Simulation summary

In2O [Pa-3]
functional: DFT-r2SCAN
E_f: -0.33 eV atom⁻¹

Mg3Nb6O11 [P-3m1]
functional: DFT-r2SCAN
cell volume per atom: 11.8 Å3/atom
measured: volume = 11.80 Å³/atom (diffraction)